Calculated properties

Formula  Symmetry  System  Theory  Remark  Net moment [μB per atom]  experimental value
potassium hexachloromolybdate(IV)  Fm-3m  +2.25% biaxial strain in the (111) plane  DFT (PBEsol)  -  0.22  -
Hf2TiVO8  P2  -  WC  -  0.08  -
1T-chromium diselenide  -  -  rVV10  -  0.74  -
ScVCu2  P4/mmm  -  DFT-LDA  -  0.40  -
Fe2Pt2PdNi3  Pmm2  -3% uniaxial strain along [001]  DFT (PBEsol)  -  1.14  -
CoC2N2S2  -  2D slab, +3% biaxial strain in its plane  DFT (PBE)  -  0.14  -
Fe4RhCo3  P4/mmm  -3.6% biaxial strain in the (001) plane, other dimensions held  DFT-LDA  -  2.03  -
LaTiAl2O6  R32  on the lattice of LaYAl2O6  HSE06 hybrid DFT  -  0.10  -
Ta3VO8  P2/m  -1% biaxial strain in the (001) plane  r2SCAN meta-GGA  -  0.27  -
FeCoB2  Amm2  -  MS2  -  0.42  -
Mn3AsC  Pm-3m  -  DFT-LDA  not the ground state  0.71  -
FeNi2O3  P-3m1  -0.8% biaxial strain in the (10-10) plane  vdW-DF-C09  not the ground state  1.13  -
L10 PtFe  P4/mmm  -  BLYP  -  1.61  net moment 1.7 μB/atom
FeHf2NbO8  Cmm2  -  DFT (PBEsol)  -  0.42  -
Cu2NiAs2O7  C2/c  -  PBE+U  -  0.00  -
CoAgAl2  P4/mmm  -  DFT-LDA  -  0.09  -